{"compound": "W2MoS6O3", "space_group": "Cmmm", "method": "PBE", "electronic density of states near the Fermi level (within about 0.4 eV) [states/eV per atom]": 0.308}
{"compound": "Hf3TiO8", "space_group": "P2/m", "system": "at p = 3 GPa", "method": "LAK", "hole effective mass (harmonic mean over directions) [m0]": 1.982}
{"compound": "rock-salt RbBr", "method": "HSE06", "theoretical E_g (direct) [eV]": 5.432, "lab value": "band gap 7.2 eV"}
{"compound": "Cd4S2SeTe", "space_group": "Cm", "system": "-2% biaxial strain parallel to (001)", "method": "r2SCAN", "theoretical electronic band gap [eV]": 0.80}
{"compound": "Ge2VSbTe5", "space_group": "P3m1", "method": "LDA", "density of states at the Fermi level [states/eV per atom]": 0.497, "spin polarization around the Fermi energy [%]": 93.76, "max. atomic spin moment m_s [μ_B]": 2.234}
{"compound": "Cu6AlGe", "space_group": "Pmm2", "method": "PBE", "electronic density of states near the Fermi level (within about 0.2 eV) [states/eV per atom]": 0.278}
{"compound": "ScIn2N3", "space_group": "Cmc2_1", "system": "[001] axis strained uniaxially by -0.5%", "method": "HSE06", "theoretical E_g (direct) [eV]": 2.687}
{"compound": "Ga2SeS", "space_group": "P6_3mc", "method": "PET-MAD-S 1.6+D3(BJ) (machine-learned potential)", "shear modulus (VRH average) [GPa]": 21.64, "VRH Young's modulus [GPa]": 54.20, "stiffness matrix element C11 [GPa]": 110.0, "stiffness matrix element C12 [GPa]": 31.00, "stiffness matrix element C13 [GPa]": 10.49, "stiffness matrix element C33 [GPa]": 44.16}
{"compound": "NaCeO2", "space_group": "I4_1/amd", "method": "rSCAN", "magnetization M [μB per atom]": 0.25}
{"compound": "InAsAl2N4", "space_group": "P-42m", "method": "PW91", "V/N [A^3/atom]": 13.1}
{"compound": "C15b MgCu4Sn", "system": "[110] axis strained uniaxially by -0.75%", "method": "PET-OMAD-S (machine-learned potential)", "energy relative to the unstrained structure [meV per atom]": 0.350, "applied uniaxial stress (σ > 0 for tension) [GPa]": -1.084}
{"compound": "GaSb", "system": "[111] axis strained uniaxially by +3%", "method": "PBEsol", "V/N [A^3/atom]": 29.1}
{"compound": "Al4SbAs3", "space_group": "P3m1", "method": "LDA", "theoretical E_g (direct) [eV]": 0.680}
{"compound": "Sc7AlN8", "space_group": "C2/m", "method": "SevenNet-0 (machine-learned potential)", "V/N [A^3/atom]": 11.1}
{"compound": "KCrAsO4", "space_group": "Pna2_1", "method": "PBE+U", "enthalpy of formation [eV/atom]": -1.97}
{"compound": "Cd2SeTe", "space_group": "P3m1", "method": "LDA", "remark": "doubtful: it includes the strain energy of another functional's geometry", "enthalpy of formation [eV/atom]": -0.38}